Compound	Symmetry	Theory	Remark	Result	measured
CrNbF$_6$	I4/mmm	r2SCAN meta-GGA	-	magnetic moment 0.0 μB per atom	-
LaCoO3	R-3c	a Pourbaix diagram (r²SCAN+U, with tabulated energies of ions and oxides)	-	worst-case fractional loss of atoms except O and H by dissolution or volatilisation at pH 14 for potentials from 0.6 to 1.5 V 50 %; volume of oxygen-bearing solid products relative to the original volume at the maximum Pourbaix decomposition energy (pH 14, 0.6 to 1.5 V) 1.3; maximum Pourbaix decomposition energy at pH 14 from 0.6 to 1.5 V 0.14 eV atom⁻¹	-
orthorhombic perovskite GdRuO$_3$	-	r2SCAN meta-GGA	-	magnetic moment 1.2 μB per atom	-
LuHfTaO6	P2/c	r2SCAN meta-GGA	-	formation enthalpy -3.6 eV atom⁻¹	-
monoclinic lanthanum cobalt manganite	-	r²SCAN+U fit to orders	-	magnon bandwidth W from a fit to the energies of magnetic configurations 134 meV; θ$_{CW}$ (fit to energies of magnetic configurations) 358 K; spin-wave stiffness D from energy mapping 122 meV Å²	-
beta-divanadium nitride	-	DFT (PBE)	-	bulk modulus K 267 GPa	-
Be$_2$(BO$_3$)(HF$_2$)	R32	HSE06 hybrid DFT	-	theoretical E$_g$ 8.0 eV	-
BaHg$_2$P$_2$	I4$_1$/amd	r2SCAN meta-GGA	-	mass per unit volume 6.51 g/cm3; energy above the convex hull of competing phases 28 meV per atom; E$_{coh}$ 2.52 eV atom⁻¹	-
zircon-type hafnium silicate	-	r2SCAN meta-GGA	-	mass per unit volume 6.95 g/cm3; energy above the convex hull of competing phases -40 meV per atom; E$_{coh}$ 7.18 eV atom⁻¹	density 6.97 g/cm³ (hafnon, calculated from X-ray cell, synthetic)
PbF$_4$ (lead tetrafluoride)	I4/mmm	HSE06 hybrid DFT	-	V/N 16 A^3/atom	volume 14.48 Å³/atom (diffraction)
CoF4	P3	r²SCAN+U	the magnetic order is undecided	maximum local moment m$_{max}$ 3.16 Bohr magnetons; saturation magnetisation μ_0M_s 0.14 T; min(E$_{non}$-FM) − E$_{FM}$ -1 meV per magnetic atom	-
CuZn(OH)$_4$	P1	r²SCAN+rVV10	-	mass per unit volume 3.95 g/cm3; energy above the convex hull of competing phases 40 meV per atom; E$_{coh}$ 3.75 eV atom⁻¹	-
LiPbCl3	Pnma	r²SCAN+rVV10	-	theoretical smallest valence-to-conduction band separation at the same k-point 4.21 eV	-
spinel nickel germanate	-	DFT (PBE)	-	V/N 10 A^3/atom	-
CdMnV$_2$O$_6$	Amm2	r²SCAN+U	-	maximum local moment m$_{max}$ 4.09 Bohr magnetons; saturation magnetisation μ_0M_s 0.53 T; min(E$_{non}$-FM) − E$_{FM}$ 7 meV per magnetic atom	-
BaAg$_2$SnSe$_4$	I$\bar{4}$2m	r2SCAN meta-GGA	-	mass per unit volume 5.76 g/cm3; E$_{coh}$ 3.50 eV atom⁻¹	BaAg2SnSe4 (orthorhombic, I222): density 5.941 g/cm³ (calculated from X-ray cell)
La$_3$EuO$_4$Se$_2$	P3m1	r2SCAN meta-GGA	-	V/N 20 A^3/atom	-
RhTeI	P3m1	rev-vdW-DF2	-	V/N 27 A^3/atom	-
GdCoAl$_3$	Pm$\bar{3}$m	r2SCAN meta-GGA	-	bulk modulus K 93 GPa	-
K$_2$CuNbS$_4$	Fddd	r2SCAN meta-GGA	-	formation enthalpy -1.2 eV atom⁻¹	-
La$_2$SeS$_2$	Pnma	HSE06 hybrid DFT	-	formation enthalpy -2.4 eV atom⁻¹	-
YPS	Pnma	r²SCAN+rVV10	-	V/N 20 A^3/atom	-
ScZrSi2	Amm2	r2SCAN meta-GGA	-	magnetic moment 0.0 μB per atom	-
1:2 ordered perovskite barium calcium tantalate	-	HSE06 hybrid DFT	-	theoretical smallest valence-to-conduction band separation at the same k-point 5.02 eV	-
SnO$_2$ (tin dioxide)	Cmmm	HSE06 hybrid DFT	-	formation enthalpy -1.3 eV atom⁻¹	SnO2 (tetragonal, P42/mnm): formation enthalpy -577.6 kJ/mol, or -1.995 eV/atom (298.15 K)
Ca$_4$Fe$_2$Al$_2$O$_{11}$	I4/m	r2SCAN meta-GGA	-	formation enthalpy -2.7 eV atom⁻¹	-
La$_4$SbO$_4$I	Cmmm	DFT (PBE)	-	mass per unit volume 6.27 g/cm3; energy above the convex hull of competing phases -41 meV per atom; E$_{coh}$ 6.19 eV atom⁻¹	-
La$_3$NiSb$_6$	C2/m	r2SCAN meta-GGA	-	mass per unit volume 6.96 g/cm3; energy above the convex hull of competing phases 43 meV per atom; E$_{coh}$ 4.11 eV atom⁻¹; DOS at E$_F$ 0.47 per eV per atom	-
EuB$_2$	P6/mmm	r2SCAN meta-GGA	-	bulk modulus K 125 GPa	-
EuVO$_2$N	P4/mmm	r2SCAN meta-GGA	-	mass per unit volume 7.41 g/cm3; energy above the convex hull of competing phases 107 meV per atom; E$_{coh}$ 5.82 eV atom⁻¹; DOS at E$_F$ 0.83 per eV per atom	-
Y$_4$N$_2$SeS$_2$	C2/m	r2SCAN meta-GGA	-	formation enthalpy -2.2 eV atom⁻¹	-
ScIn$_7$	P4/mmm	r2SCAN meta-GGA	-	magnetic moment 0.0 μB per atom	-